Computed values

ZnO2 (space group Pa-3) was studied in WC, where its Poisson's ratio (Hill average) equals 0.304, its longitudinal speed of sound in a polycrystal equals 7.107 km/s, its transverse speed of sound in a polycrystal equals 3.769 km/s and its elastic Debye temperature equals 589.1 K. Within HSE06, a cadmium dopant on a zinc site in CaO5TeZn (space group C2/c) (on 1 of 4 sublattice sites) is found to have a computed widest gap near the Fermi level of 3.704 eV and a computed gap between filled and empty levels of 3.704 eV. Pd substituting for As in Cu3AsS4 (space group P-43m) (1 in 4) was studied in PBEsol, where its density of states within about 0.4 eV of the Fermi level equals 0.468 states/eV per atom. A 2D form of AtCaF (space group P4/nmm) (layer count 2) was studied in LDA, where its computed smallest direct gap equals 3.221 eV. A zinc dopant on a niobium site (5-fold site) in tetragonal N3Nb4 (on 1 of 20 sublattice sites) was studied in PBEsol, where its substitution energy equals 2.38 eV. Hg2NbF6 (space group P-31m) was studied in r2SCAN, where its formation energy equals -2.55 eV per atom. Within HSE06, a (11-20)-oriented BaCdOPo surface (space group P6_3mc) (6.7 Å thick film) is found to have an electron affinity of 2.58 eV. A gold dopant on a phosphorus site in wurtzite-derived Mg2N3P (doped with 25% gold) was studied in r2SCAN, where its computed widest gap near the Fermi level equals 2.379 eV and its computed gap between filled and empty levels equals 0.415 eV. Measurements on undoped Mg2N3P (Cmc21) find a band gap of 5.3 eV (powder, N K-edge X-ray emission and absorption spectroscopy). a (0 0 1)-oriented Au8InSn2 surface (space group C2/m) (19.3 Å thick film) was studied in r2SCAN (remark: doubtful: it includes the strain energy of another functional's geometry), where its surface energy equals 0.31 J/m². TaMoSe3Te (space group Cm) was studied in MACE-MPA-0 (machine-learned potential) (remark: doubtful: it includes the strain energy of another functional's geometry), where its formation energy equals -0.64 eV per atom. a (1 1 0)-oriented copper(II) molybdate surface (space group Cmcm) (4.8 Å thick film) was studied in HSE06 (remark: doubtful), where its surface energy equals 0.20 J/m². A neutral zinc interstitial in GeSb4Zn3 (space group I-42m) (supercell size: 32 atoms) was studied in r²SCAN+SOC, where its density of states within about 0.4 eV of the Fermi level equals 0.360 states/eV per atom.